Calculated properties

formula & symmetry & system & functional & remark & result & observed \\
\hline
Pb$_2$MgZnS$_4$ & Pmm2 & - & DFT-PBEsol & doubtful & average high-frequency dielectric constant 11.69; polarization-averaged long-wavelength refractive index 3.419 & - \\
Sr$_2$Bi$_2$O$_7$ & C2/m & - & DFT-HSE06 & doubtful & hole effective mass (harmonic mean over directions) 2.913 m_e & - \\
C$_{10}$H$_8$Cl$_2$CuI$_2$N$_2$ & P$\bar{1}$ & uniaxial strain ε = +1.5% along [100] & r²SCAN-L & - & largest local spin magnetic moment μ$_{spin}$ 0.539 μB & - \\
PtO2 & Pa-3 & +1.2% biaxial strain in the (111) plane & MACE-MPA-0 (machine-learned potential) & - & average volume per atom 10.6 A^3/atom & - \\
ScB12 & Fm-3m & - & BEEF-vdW & - & average volume per atom 7.8 A^3/atom & volume 7.80 Å³/atom (diffraction) \\
Ba3As2P & P-62m & - & PET-OMat-S+D3(BJ) (machine-learned potential) & - & compression modulus 36 GPa & - \\
OsReO$_6$ & - & freestanding sheet, ε$_{biax}$ = +1.6% in plane & r²SCAN+rVV10 & - & density of states within about 0.2 eV of the Fermi energy 0.281 states/eV per atom; spin polarisation in the vicinity of the Fermi level 29.78 %; largest local spin magnetic moment μ$_{spin}$ 0.683 μB & - \\
ScCr$_2$Ge$_2$ & I4/mmm & - & DFT-r2SCAN & - & unit cell dimension a 3.909 Å; unit cell dimension c 11.02 Å; ρ$_{calc}$ 5.806 g/cc; mean NN distance 2.557 Å; shortest Sc nearest-neighbour distance 3.011 Å; distance from scandium to the furthest atom in its first coordination sphere 3.377 Å & - \\